Simulation summary

DFT-PBE predicts that AlTaTiW (space group F-43m, #216) has an E_f of -0.11 eV/atom. DFT-PBEsol gives Hf4CN3 (space group Pm-3m) a B0 of 283 GPa. As measured, unstrained AlAs (F-43m) has a shear modulus of 42.4 GPa and a Young's modulus of 116 GPa. As measured, unstrained AlAs (zincblende, F-43m) has a Poisson's ratio of 0.3. DFT-PBEsol predicts that AlAs (+0.75% biaxial strain in the (110) plane) has a polycrystalline shear modulus in the Voigt-Reuss-Hill approximation of 39.45 GPa, an isotropic Young's modulus in the Voigt–Reuss–Hill (VRH) scheme of 99.44 GPa, a strain energy per atom of 1.155 meV/atom, a direction-averaged in-plane stress σip (positive for tension) of 1.097 GPa and a Poisson's ratio (Hill) of 0.260. DFT-r2SCAN gives bütschliite C2CaK2O6 an E_f of -2.20 eV/atom. As measured, B2Hf (P6/mmm) has a volume of 9.90 Å³/atom (diffraction). DFT-PBEsol predicts that hexagonal B2Hf has an atomic volume of 9.7 A^3/atom. DFT-PBEsol gives HfNbN2 (space group P-6m2) an orientation-averaged ρλ product of 13.73 10⁻¹⁶ Ω m², a ρ0λ within the basal plane of 10.75 10⁻¹⁶ Ω m², a (ρλ)_c of 30.89 10⁻¹⁶ Ω m², a Poisson's ratio (Hill) of 0.238, a vL (polycrystal) of 6.944 km/s and a transverse wave speed cT in a polycrystalline solid of 4.070 km/s. rSCAN gives CHf2N (space group P4/mmm, #123) (remark: doubtful: it includes the strain energy of another functional's geometry) an excess enthalpy over a mechanical mixture of Fm-3m HfC and Fm-3m HfN of -75.88 meV/atom. WC gives BC2Sc2 (space group I4/mmm, #139) an electronic DOS in a window of about ±0.2 eV centered on the Fermi energy of 0.368 states/eV per atom. DFT-PBEsol predicts that RuRh (space group P4/mmm) has an electronic DOS in a window of about ±0.4 eV centered on the Fermi energy of 1.082 states/eV per atom, a polycrystalline shear modulus in the Voigt-Reuss-Hill approximation of 201.0 GPa, an isotropic Young's modulus in the Voigt–Reuss–Hill (VRH) scheme of 499.5 GPa, a highest zone-center phonon frequency of the computed cell of 214.0 cm⁻¹, a Poisson's ratio (Hill) of 0.242 and a vL (polycrystal) of 6.843 km/s. DFT-PBEsol predicts that AsBGaSb (space group R3m, #160) (+2.4% biaxial strain in the (0001) plane) has a computed Eg^dir of 0.525 eV. DFT (LDA) predicts that ZrTiN2 (space group P-6m2) has an electronic DOS in a window of about ±0.2 eV centered on the Fermi energy of 0.263 states/eV per atom and a mean Fermi velocity ⟨vF⟩ of 5.401 10⁵ m/s. DFT-PBEsol gives InAlN2 (space group I-42d) a theoretical density of 5.547 g/cm^3, a mean nearest-neighbor separation of 1.965 angstrom, an a of 4.700 angstrom, a unit-cell parameter c of 9.206 angstrom and a ⟨d⟩ from the In site to its 4 NNs of 2.159 angstrom. PBE+D3 gives hcp Mg (space group P63/mmc) (remark: doubtful) a mean Fermi velocity ⟨vF⟩ of 9.160 10⁵ m/s. Experiment gives OZn (P63mc) at ambient pressure a volume of 11.90 Å³/atom (293 K, diffraction). rigid-ion Morse (force field) gives rock-salt OZn (space group Fm-3m, #225) (at 12 GPa) an atomic volume of 8.6 A^3/atom. r²SCAN+rVV10 predicts that tetragonal PtS (-3% biaxial strain in the (001) plane) has a strain energy per atom of 18.38 meV/atom and a direction-averaged in-plane stress σip (positive for tension) of -5.313 GPa. DFT-PBEsol gives CaCd2As2 (space group P-3m1) (remark: doubtful: the gap is so narrow that the bands may be inverted) a hole eff. mass (directional harmonic avg.) of 0.067 m_e.